DFT results

We ran DFT-LDA on In2Ga2N3F3 (R3) and found that its mass per unit volume is 5.913 g cm⁻³, its average distance from each atom to its closest neighbor is 1.959 Å, its lattice parameter along the a axis is 5.472 Å, its unit-cell parameter c is 15.21 Å and its mean N-site bond distance (CN = 4) is 2.026 Å. We ran DFT (PBEsol) on InB4Sb5 (Cm) and found that its cell volume per atom is 20.3 Å^3/atom. When Ag1 Cu2 Pt1 (F-43m, no. 216) (under 6 GPa pressure) is calculated with r2SCAN meta-GGA, the cell volume per atom is 13.7 Å^3/atom. When Al2BiSe4 (P4/nnc) (on the lattice of Ga2BiSe4) is calculated with DFT (PBEsol), the computed smallest valence-to-conduction band gap at the same k-point is 2.355 eV. We ran SevenNet-0 (machine-learned potential) on L10 CoNi (P4/mmm) and found that its wavenumber of the lowest-lying optical phonon at the Brillouin zone centre (negative if imaginary) is 177.5 cm⁻¹. When Cl2 S1 Si1 (C2/m, no. 12) is calculated with rVV10, the average first-shell bond length around the Cl site is 2.245 Å. We ran MACE-MPA-0 (machine-learned potential) on Ba2HgZnO4 (P4/mmm) (+2% biaxial strain in the (001) plane) and found that its wavenumber of the lowest-lying optical phonon at the Brillouin zone centre (negative if imaginary) is 38.62 cm⁻¹. We ran r2SCAN+rVV10 on Ag2 In1 Sn1 (P4/mmm, no. 123) (remark: doubtful: it includes the strain energy of another functional's geometry) and found that its E_form is 0.07 eV per atom. We ran PBE0 on ordered GaP0.8As0.2 (R3m, no. 160) and found that its computed E_gap is 2.69 eV. In the lab, GaP0.8As0.2 (alloy, F-43m) shows a band gap of 2.06 eV (polycrystal, indirect, photovoltaic and luminescence). We ran DFT (PBEsol) on In1 N4 Sc2 Y1 (Cm, no. 8) (uniaxial [100] strain of +0.5%) and found that its cell volume per atom is 12.4 Å^3/atom. When O6 Sr2 Ti1 Zr1 (P4/mmm, no. 123) is calculated with SevenNet-l3i5 (machine-learned potential), the polycrystalline shear modulus in the Voigt-Reuss-Hill approximation is 90.88 GPa, the aggregate Young's modulus Y (VRH) is 229.3 GPa, the elastic modulus C11 is 278.3 GPa, the elastic modulus C12 is 117.4 GPa, the elastic modulus C13 is 85.86 GPa and the elastic modulus C33 is 306.8 GPa. When Ni1 Si2 Zr1 (Pmn21, no. 31) (-1.5% equibiaxial strain in (010)) is calculated with DFT (PBEsol), the cell volume per atom is 13.8 Å^3/atom. When ordered Hf0.5Zr0.5C (P4/mmm, no. 123) (in the HfTiC2 lattice) is calculated with PET-MAD-S 1.6 (machine-learned potential), the elastic modulus C44 is 170.8 GPa, the Hill-averaged Poisson ratio is 0.234, the v_L (polycrystal) is 7.582 km/s, the isotropic aggregate V_S is 4.466 km/s and the Debye temperature (elastic) is 654.1 K. When Ir1 S2 (Pnma, no. 62) is calculated with PBE+D3(BJ), the lattice parameter along the a axis is 19.77 Å, the unit-cell edge length b is 3.578 Å, the unit-cell parameter c is 5.616 Å, the mass per unit volume is 8.573 g cm⁻³, the average distance from each atom to its closest neighbor is 2.322 Å and the minimum distance from Ir to any other atom is 2.288 Å. As measured, it has a = 19.791, b = 3.567, c = 5.624 Å (diffraction, on the paper's own axes) and a density of 8.43 g/cm³ (300 K). We ran PBE+D3(BJ) on Hf1 S1 Se3 V1 (P3m1, no. 156) (uniaxial [1-100] strain of -0.5%) and found that its lattice parameter along the a axis is 3.516 Å, its unit-cell parameter c is 23.37 Å, its mass per unit volume is 6.599 g cm⁻³, its average distance from each atom to its closest neighbor is 2.546 Å, its shortest center-to-vertex distance in the Se coordination polyhedron is 2.513 Å and its maximum first-shell bond length around selenium is 2.637 Å. When ordered AlAs0.75Sb0.25 (R3m, no. 160) (under 8 GPa pressure) is calculated with DFT (PBE) (remark: without LO-TO splitting), the maximum zone-center phonon frequency (no LO-TO splitting) is 413 cm⁻¹. We ran HSE06 hybrid DFT on a sheet of CdI2 and found that its computed E_gap is 3.52 eV. We ran DFT (PBE) on γ-Ni and found that its cell volume per atom is 10.9 Å^3/atom. In experiments on Ni (Fm-3m), the volume is 10.94 Å³/atom (293 K, diffraction). When As2 Ge1 K1 Na1 (Ima2, no. 46) is calculated with PET-OMAD-S+D3(BJ) (machine-learned potential) (remark: without LO-TO splitting), the maximum zone-center phonon frequency (no LO-TO splitting) is 281 cm⁻¹. When Cl1 La1 S4 Sc2 (P4/mmm, no. 123) is calculated with DFT (PBEsol), the elastic modulus C13 is 38.26 GPa, the elastic modulus C33 is 77.18 GPa, the elastic modulus C44 is 7.30 GPa, the Hill-averaged Poisson ratio is 0.376, the v_L (polycrystal) is 5.251 km/s and the isotropic aggregate V_S is 2.340 km/s. We ran PET-OMat-S (machine-learned potential) on ordered AlP0.5Sb0.5 (R3m, no. 160) (-2% equibiaxial strain in (0001)) and found that its strain-induced change in total energy is 7.707 meV per atom and its mean in-plane normal stress in the tension-positive convention is -2.530 GPa. We ran MACE-MPA-0 (machine-learned potential) on O6 Sc1 Sr2 Ta1 (P4/mmm, no. 123) and found that its cell volume per atom is 13.7 Å^3/atom. We ran DFT (PBE) on ordered IrGe0.25Si0.75 (Pm, no. 6) and found that its mean Ir-site bond distance (CN = 10) is 2.689 Å. When C1 Hf1 N3 Ti3 (R3m, no. 160) is calculated with r2SCAN meta-GGA, the density of states within about 0.2 eV of the Fermi energy is 0.350 states/eV per atom.